How well do first-principles methods describe KPO2F2 (Pnma)?

Volume: calculated: r²SCAN 15.41 Å³/atom; r²SCAN+rVV10 14.68 Å³/atom; PBE0 16.48 Å³/atom | lab: 15.87 Å³/atom (diffraction)
Highest zone-center phonon (calculated without LO-TO splitting): calculated: r²SCAN 1323 cm⁻¹ | lab: 1340 cm⁻¹ (infrared spectrum)